At the SevenNet-0 (machine-learned potential) level, LaYGa<sub>2</sub>O<sub>6</sub> (P4/mmm, no. 123) shows a C<sub>44</sub> of 73.18 GPa.
At the GGA-PBEsol level, Cu (Fm-3m, no. 225) shows a C<sub>44</sub> of 104.4 GPa. In the lab, it shows a C44 of 75.6 GPa (single crystal, 300 K, ultrasonic pulse-echo).
According to MACE-MPA-0 (machine-learned potential), Ba<sub>2</sub>ScTaO<sub>6</sub> (P4/mmm, no. 123) has a C<sub>44</sub> of 87.29 GPa.
According to MACE-MPA-0 (machine-learned potential), SrBaRhO<sub>4</sub> (I4mm, no. 107) has a C<sub>44</sub> of 38.86 GPa.
At the EAM (force field) level, TiAgAl2 (P4/mmm) (remark: doubtful: it relaxed to a cell whose proportions differ from the given one's by over 8%) shows a C<sub>44</sub> of 27.77 GPa, a Poisson's ratio (Hill) of 0.378, a polycrystalline longitudinal sound velocity of 4.735 km s⁻¹, a polycrystalline transverse sound velocity of 2.099 km s⁻¹ and an elastic Debye temperature θ<sub>D</sub> of 272.9 K.
At the SevenNet-l3i5 (machine-learned potential) level, Zr<sub>4</sub>CrN<sub>5</sub> (I4/m, no. 87) shows a C<sub>44</sub> of 81.10 GPa, a Poisson's ratio (Hill) of 0.310, a polycrystalline longitudinal sound velocity of 6.964 km s⁻¹, a polycrystalline transverse sound velocity of 3.655 km s⁻¹ and an elastic Debye temperature θ<sub>D</sub> of 535.8 K.
At the GFN1-xTB (tight binding) level, ordered InP<sub>0.25</sub>As<sub>0.75</sub> (I-42m, no. 121) shows a C<sub>44</sub> of 19.99 GPa, a Poisson's ratio (Hill) of 0.373, an empirically predicted hardness H<sub>V</sub> of 2.353 GPa, a polycrystalline longitudinal sound velocity of 3.786 km s⁻¹, a polycrystalline transverse sound velocity of 1.704 km s⁻¹ and an elastic Debye temperature θ<sub>D</sub> of 189.2 K.
According to Stillinger-Weber (force field), Hg<sub>4</sub>TeSe<sub>2</sub>S (P-42m, no. 111) has a C<sub>44</sub> of 22.31 GPa, a Poisson's ratio (Hill) of 0.343, a polycrystalline longitudinal sound velocity of 3.080 km s⁻¹, a polycrystalline transverse sound velocity of 1.506 km s⁻¹ and an elastic Debye temperature θ<sub>D</sub> of 164.6 K.